Computed values

SevenNet-0 (machine-learned potential) gives As2Ni2Sr in No. 139 a volume of 18.0 Å3/atom.
PBEsol gives TaMoN2 in P-3m1 a volume of 10.2 Å3/atom.
SevenNet-0 (machine-learned potential) gives Nb4Ru5Ta in No. 12 a volume of 16.2 Å3/atom.
PBEsol gives B2InMn2 in No. 65 a volume of 10.2 Å3/atom.
PET-MAD-S 1.6 (machine-learned potential) predicts that GaSb has a volume of 28.9 Å3/atom.
MEAM (force field) predicts that Cu4Ni in No. 12 has a volume of 11.6 Å3/atom.
Stillinger-Weber (force field) gives Cd2Zn2SeS3 in Fmm2 a volume of 23.0 Å3/atom.
PET-OMat-S (machine-learned potential) gives Mn3Ge in Pm-3m a volume of 12.2 Å3/atom.
PET-OMat-S+D3(BJ) (machine-learned potential) predicts that 4H-S2Sn has a volume of 22.7 Å3/atom.
r2SCAN+SOC predicts that AsTeTh in No. 129 has a volume of 27.7 Å3/atom.
PET-MAD-S 1.6 (machine-learned potential) predicts that Hg2SeTe in No. 160 has a volume of 32.7 Å3/atom.
PBEsol predicts that rhombohedral Bi has a volume of 34.4 Å3/atom. Measurements on Bi (R-3m) find a volume of 35.38 Å³/atom (diffraction).
PBEsol predicts that AgCo2Cu2 in No. 12 has a volume of 12.2 Å3/atom.
MACE-MPA-0 (machine-learned potential) gives N2SiZn in No. 166 a volume of 8.9 Å3/atom.
optB88-vdW predicts that LiN6NaSi4 in No. 8 has a volume of 10.5 Å3/atom.
PBE predicts that Na2O12SrV4 in No. 125 has a volume of 15.4 Å3/atom. When Na2O12SrV4 (P4/nbm) is measured, the volume is 14.77 Å³/atom (diffraction).
rev-vdW-DF2 predicts that BiS2SbSe in No. 160 has a volume of 26.0 Å3/atom.
PBEsol predicts that pyrite-type PdSe2 has a volume of 19.4 Å3/atom. In the lab, PdSe2 (Pbca) shows a volume of 21.20 Å³/atom (diffraction).
SevenNet-l3i5 (machine-learned potential) gives D023 Al3Zr a volume of 17.5 Å3/atom. Experimentally, it has a volume of 17.26 Å³/atom (diffraction).
LDA gives SbScSe2Te in No. 160 a volume of 25.8 Å3/atom.
r2SCAN+D3(BJ)-ATM gives AlGaI6O18 in No. 143 a volume of 14.2 Å3/atom.
SevenNet-0+D3(BJ) (machine-learned potential) predicts that GeLi2O5Si in No. 9 has a volume of 12.0 Å3/atom.
MACE-MPA-0 (machine-learned potential) predicts that Ge2Ni6P in No. 189 has a volume of 11.8 Å3/atom.
SevenNet-l3i5 (machine-learned potential) gives NdO8Ta2Y in No. 3 a volume of 13.1 Å3/atom.